First-principles data

At the DFT (PBEsol) level, Cs3LaBr6 (Fm-3m) shows a computed bandgap of 4.1 eV. At the DFT (PBE) level, MgZnO2 (Pmn21) (-2% uniaxial strain along [010]) shows a longest O bond length in the first coordination shell of 2.018 Å and a mean ε_trans of 0.677 %. At the DFT (PBEsol) level, VZn3 (Pm-3m) (-1.5% biaxial strain in the (001) plane) shows a computed bandgap of 0.0 eV. According to HSE06@PBE, zincblende GaN has a computed bandgap of 2.7 eV. When it is measured, the band gap is 3.23 eV (cubic, 300 K). According to DFT (PBE), AlAsBiP (P3m1) (same cell size and shape as InAlPAs) has an average DOS within approximately ±0.2 eV of the Fermi level of 0.262 states/eV per atom and an avg. Fermi velocity vF of 5.638 10⁵ m/s. At the PET-OMAD-S (machine-learned potential) level, Ga5N4Sb (I-4m2) shows a formation energy from the elements of -0.3 eV/atom. At the DFT (PBE) level, a two-dimensional (2D) nanosheet of GaIn3SSe3 (-0.75% in-plane biaxial strain) shows a conduction-band effective mass of 0.19 m_e. At the DFT-LDA level, Si4TiV (P21/m) shows an average DOS within approximately ±0.4 eV of the Fermi level of 0.511 states/eV per atom. According to r2SCAN meta-GGA, AlInN4ScY (Cm) (-2.4% axial strain in the [001] direction) has a longest Al bond length in the first coordination shell of 2.150 Å and a mean ε_trans of 0.528 %. According to DFT (PBE), MgSiO3 (R3c) (-1.2% biaxial strain in the (0001) plane) has a conduction-band effective mass of 0.44 m_e. At the PBEsol+D3(BJ) level, α-cristobalite O2Si (P41212) shows a volume of 14 Å³/atom. When O2Si (P41212) is measured, the volume is 14.35 Å³/atom (diffraction). At the DFT (PBEsol) level, μ-Co7Nb6 ((0001) biaxial strain, ε∥ = +3%, ε⊥ = 0) shows a total magnetic moment per atom of 0.1 μ_B/atom. According to PET-OMat-S (machine-learned potential), Ga2AlPAs2 (P3m1) has a compression modulus of 66 GPa. At the PET-OMat-S+D3(BJ) (machine-learned potential) level, GeTeZr (P4/nmm) (-2.4% axial strain in the [001] direction) (remark: without LO-TO splitting) shows a highest optical phonon frequency at Γ of 250 1/cm. According to SevenNet-l3i5+D3(BJ) (machine-learned potential), LuO3Sc (R-3c) has a lowest Γ-point phonon frequency excluding acoustic modes (imaginary reported as negative) of -253.1 1/cm. At the PW91 level, H2PbSnV2 (Pmm2) shows a total magnetic moment per atom of 0.4 μ_B/atom. According to revPBE, a two-dimensional (2D) nanosheet of NbS2 (same cell size and shape as VS2) has a computed bandgap of 0.0 eV. At the DFT (PBE) level, ordered CoGe0.5Si0.5 (P21) (+1.5% axial strain in the [100] direction) shows a strain energy per atom of 1.617 meV atom⁻¹ and a uniaxial tensile stress (negative in compression) of 3.006 GPa. According to WC, a two-dimensional (2D) nanosheet of ordered GeS0.5Se0.5 (+1% in-plane biaxial strain) has a lowest Γ-point phonon frequency excluding acoustic modes (imaginary reported as negative) of 71.36 1/cm. At the DFT (PBE) level, CsCl-type IRb (Pm-3m) (+1% isotropic strain within the (001) plane) (remark: without LO-TO splitting) shows a highest optical phonon frequency at Γ of 55 1/cm. As measured, IRb (Fm-3m) has a highest zone-centre phonon of 76 cm⁻¹ (film, far-infrared transmission). At the vdW-DF2 level, Al2GaP3 (P-3m1) shows a volume of 19 Å³/atom. At the DFT (PBEsol) level, ordered Ga0.5Al0.5As (Pmn21) shows a Voigt–Reuss–Hill shear modulus of 40.02 GPa, a Hill Young's modulus EH of 101.0 GPa, a ν_VRH of 0.261, an empirical Vickers hardness estimate of 6.043 GPa and a longitudinal wave velocity of the polycrystalline aggregate of 5.256 km/s. According to SevenNet-0 (machine-learned potential), cubic elpasolite Br6Cs2LaLi (remark: without LO-TO splitting) has a highest optical phonon frequency at Γ of 165 1/cm. At the WC level, Ag2CuSn (P3m1) shows an avg. Fermi velocity vF of 9.663 10⁵ m/s. At the PET-OMAD-S (machine-learned potential) level, NbSi2Ti (Cmmm) (remark: without LO-TO splitting) shows a highest optical phonon frequency at Γ of 388 1/cm. According to DFT-LDA, Cr2O4Zn (I41/amd) (+1.5% isotropic strain within the (001) plane) has a conduction-band effective mass of 0.85 m_e. At the DFT (PBE) level, a two-dimensional (2D) nanosheet of Hf2S3Se3Zr shows a VBM depth below vacuum of 5.7 eV. According to GFN1-xTB (tight binding), ordered Sn0.5Ge0.5 (P63mc) has an energy relative to the I-4m2 phase of 150.6 meV atom⁻¹. According to DFT (PBE), AlC3Hf4 (P63/mmc) (same cell size and shape as Nb4AlC3) has an average DOS within approximately ±0.4 eV of the Fermi level of 0.227 states/eV per atom. According to DFT-LDA, AsBrSn2 (Amm2) has an avg. Fermi velocity vF of 4.851 10⁵ m/s. According to DFT (PBEsol), a two-dimensional (2D) nanosheet of SSe2Te3Zr3 (remark: doubtful: it includes the strain energy of another functional's geometry) has a formation energy from the elements of -1.1 eV/atom. At the WC level, ScCu2AlO4 (P-3m1) shows a conduction-band effective mass of 0.58 m_e.